C18H16O6 (P-1): theory against experiment

Volume. Calculations give 9.08 Å³/atom with r2SCAN+rVV10. Experiment gives 9.57 Å³/atom (223 K, diffraction).